Simulation summary

formula	symmetry	case	method	cell volume per atom [Å^3/atom]	lab value
tetragonal Ru2Si3	P-4c2, tetragonal	-1.5% strain applied along the [001] axis	PET-MAD-S 1.6+D3(BJ) (machine-learned potential)	13.5	unstrained Ru2Si3 (P-4c2): volume = 13.47 Å³/atom (diffraction)
Pb2ZnN2	I4/mmm, tetragonal	at 10 GPa	DFT-LDA	15.5	-